DFT-PBEsol predicts that TaW2Mo3 in Cmm2 has an energy of formation of 0.0 eV/atom.
DFT-PBE gives an atomically thin sheet of Ga2SeS an electron affinity of 3.7 eV.
DFT-PBEsol predicts that the (0001) surface of InGaO3 in R-3 (9.4 Å film) has an electron affinity of 4.5 eV.
Experimentally, CdGeP2 (I-42d) has a = 5.741, c = 10.775 Å. DFT-PBEsol predicts that chalcopyrite CdGeP2 in I-42d has a lattice constant a of 5.718 Å and a lattice constant c of 10.85 Å.
Measurements on Al (Fm-3m) find a mean surface energy of 1.1 J/m² (300 K, approximate). RPBE+D3 predicts that the (111) facet of aluminum (film thickness 6.9 Å) has a surface energy of 1.0 J/m2.
MACE-MPA-0 (machine-learned potential) predicts that hexagonal Fe3Pt3Sb2As in P-6 (remark: doubtful: it relaxed to a cell whose proportions differ from the given one's by over 8%) has an energy of formation of 0.1 eV/atom.
PBE+D3(BJ) gives an I_Cl center (2-fold site) in triclinic zirconium tetrachloride in P-1 (substituted fraction x = 1/24) a lattice constant a of 6.280 Å, a lattice constant b of 6.430 Å, a lattice constant c of 7.414 Å, a mean distance from the doped site to its 2 nearest neighbours of 2.925 Å and a change in volume per atom of 2.735 %.
DFT-r2SCAN gives a N_S center in zirconium carbosulfide MAX phase (substituted fraction x = 1/8) a substitution energy of 1.7 eV.
RPBE predicts that the (0001) facet of hexagonal Li2MgPb in P63/mmc (film thickness 17.3 Å) has a surface energy of 0.2 J/m2.
DFT-r2SCAN gives an O_H center in epsilon-zirconium dihydride in I4/mmm (substituted fraction x = 1/32) a substitution energy of -3.9 eV.
MS2 gives cubic Hf4Ni7Ge6 in Im-3m a density of states within about 0.4 eV of the Fermi level of 0.750 states/eV per atom.
DFT-PBEsol predicts that a Ga_Re center in cubic cesium hexachlororhenate in Fm-3m (substituted fraction x = 1/4) has a substitution energy of -1.4 eV.